Ba3Pb5 in Cmcm, (100) facet, 11.1 Å film / r²SCAN+SOC (remark: doubtful: it includes the strain energy of another functional's geometry) / specific surface energy 0.5 J m⁻²
Hf2GeSb in R3m, neutral Ge vacancy, 28-atom cell / r2SCAN / mean outward relaxation of the nearest neighbours around the defect -0.040 Å / maximum displacement of a host atom from its unrelaxed position 0.055 Å
ZrTaV2Ge2 in P4mm, neutral Zr interstitial, 24-atom cell / mBEEF / density of states within about 0.4 eV of the Fermi energy 0.563 states/eV per atom
HgZn3S4 in P-43m, In substituting for Hg, 1 in 4 / r2SCAN / lattice constant a 5.545 Å / average distance from the impurity site to the 4 nearest atoms 2.507 Å / volume change per atom 1.356 %
Hf4MnRh3 in P4/mmm, (110) facet, 4.5 Å film / HISS / computed VBM–CBM gap 0.0 eV
ScInSi2O7 in Imma / vdW-DF (remark: doubtful: it includes the strain energy of another functional's geometry) / formation energy from the elements -2.7 eV atom⁻¹
Ga8P3As5 in Cm, neutral Ga vacancy (site 6 of 8), 32-atom cell / HSE06 / computed widest band gap in the vicinity of the Fermi level 1.367 eV / computed energy separation between the highest filled and lowest empty states 0.000 eV
BaSr2Pd in Cmcm, (001) facet, 10.4 Å film / r2SCAN / work function Φ 2.5 eV
hafnium oxide in Pbcn, (001) facet, 10.4 Å film / r²SCAN+D3(BJ) / specific surface energy 1.9 J m⁻²
CaMgGe in P4/nmm / PBEsol / formation energy from the elements -0.6 eV atom⁻¹
beta-gallium(II) sulfide in P63/mmc, Pb substituting for Ga, 25% Pb / r²SCAN+D3(BJ) / lattice constant a 3.647 Å / unit-cell edge length c 15.96 Å / average distance from the impurity site to the 4 nearest atoms 2.756 Å
Mg2Cd3S5 in Imm2, (100) facet, 8.1 Å film / HSE06 / mean nearest-neighbour (NN) spacing 2.431 Å / distance between the top and bottom atomic planes of the slab 6.582 Å / shortest interatomic contact 2.366 Å
scandium polonide in P63/mmc / LDA / volume per atom 27 A^3/atom; vs observed: volume 26.50 Å³/atom (diffraction)
Zr5BSn3 in P63/mcm, In substituting for Sn, 1 in 12 / r²SCAN+SOC / density of states within about 0.4 eV of the Fermi energy 0.593 states/eV per atom
LiSr2AgO4 in P4/mmm, neutral Li monovacancy, 32-atom cell, from the pure elements / HSE06 (remark: doubtful: it includes the strain energy of another functional's geometry) / E_f 4.7 eV
Ca3PdIn3Sn2 in P-62m, (10-10) facet, 6.5 Å film / HSE03 / density of states within about 0.2 eV of the Fermi energy 0.719 states/eV per atom
Pt2Au2Cu3 in P-1, neutral Pt antisite on the Au site, 28-atom cell, from the pure elements / HSE06 (remark: doubtful: it includes the strain energy of another functional's geometry) / E_f -0.2 eV
cubic barium zirconate in Pm-3m, Cs substituting for Ba, 1 in 8 / r2SCAN / lattice constant a 4.214 Å / average distance from the impurity site to the 12 nearest atoms 3.076 Å / volume change per atom 0.639 %
Na2MnGeO4 in Pc / LDA / computed widest band gap in the vicinity of the Fermi level 0.631 eV / computed energy separation between the highest filled and lowest empty states 0.631 eV
TaMoSe4 in Pmma, sheet, 1 layer / OFR2 / density of states within about 0.2 eV of the Fermi energy 0.570 states/eV per atom
Cu3AsS4 in I-42m, Mg substituting for As, 1 in 4 / PBEsol / lattice constant a 5.221 Å / unit-cell edge length c 10.52 Å / average distance from the impurity site to the 4 nearest atoms 2.398 Å / volume change per atom 0.582 %
δ′-strontium metasilicate, Se substituting for O (site 3 of 6), 1 in 24 / PBEsol / substitutional energy 5.0 eV
K2Li2SnTe4 in Fmm2, (110) facet, 13.0 Å film / PBEsol / ionization energy 5.4 eV
BaB2PbO6 in R-3, S substituting for O, 1 in 24 / HSE06 / lattice constant a 5.132 Å / unit-cell edge length c 18.33 Å / mean distance between the dopant and the closest atom 1.857 Å / volume change per atom 2.228 %